Formula; Space group; Case; expt.; Theory; V/N [A^3/atom]
PdS2; Pbca, no. 61; -2.4% (001) biaxial strain; unstrained PdS2 (Pbca): volume 18.99 Å³/atom (diffraction); vdW-DF-C09; 17.8
CdZnO2; P3m1, no. 156; -; -; WC; 14.0
CSi3; P3m1, no. 156; +1% (0001) biaxial strain; -; SevenNet-0 (machine-learned potential); 14.5
TiGa3; Pm-3m, no. 221; -; TiGa3 (I4/mmm): volume 15.67 Å³/atom (diffraction); PET-OMat-S (machine-learned potential); 16.0
hexagonal GeSb4Te7; -; -0.5% [0001] uniaxial strain; -; LDA; 29.9
Heusler TiFe2Sn; Fm-3m; -; volume 14.01 Å³/atom (diffraction); PBEsol; 13.2
Fe2MnNi; R-3m; -; -; SevenNet-0 (machine-learned potential); 11.0
Ag2Ni2Si2O7; Ama2; -; -; PBE+U; 13.1
GaVC2; P3m1; +1.5% uniaxial strain along [0001]; -; SevenNet-l3i5 (machine-learned potential); 11.8
W2Mo2SeTe7; Pm, no. 6; -; -; optB88-vdW; 26.6
PtHgPb4; I422, no. 97; -; -; PBE; 27.2
TaSiCSn; Pmm2, no. 25; -0.8% (001) biaxial strain; -; PET-OMat-S (machine-learned potential); 16.9
Ta3SbO10; Amm2, no. 38; -; -; PET-OMat-S (machine-learned potential); 17.5
GeSiC2; P3m1; +3.6% biaxial strain in the (11-20) plane; -; MACE-MPA-0 (machine-learned potential); 12.2
rock-salt TiB; Fm-3m; -; TiB (Pnma): volume 10.67 Å³/atom (diffraction); PW91; 11.6
TiSiO4; P2; -1.5% uniaxial strain along [001]; -; r2SCAN+D3(BJ); 14.6
ScMg2Se3F; P-6m2, no. 187; +3% (0001) biaxial strain; -; CHGNet 0.3.0 (machine-learned potential); 19.4
Sr2HfTiO6; Amm2; -2.4% biaxial strain in the (001) plane; -; MACE-MPA-0+D3(BJ) (machine-learned potential); 12.8
HfZr2TaO8; P-4m2, no. 115; -1% (100) biaxial strain; -; PBEsol; 10.7
Ba2Al4AsP3; P21, no. 4; -; -; PBE; 25.1
CaNi4O8; R-3m; -; -; CHGNet 0.3.0 (machine-learned potential); 12.2
Ba2SrTi3O9; Pm, no. 6; -1.6% (001) biaxial strain; -; PBE; 13.1
lithium niobate-type TiFeO3; -; -; TiFeO3 (R-3): volume 10.53 Å³/atom (diffraction); PBEsol; 10.1
Cd7SeSTe5; Cm, no. 8; -; -; LDA; 30.8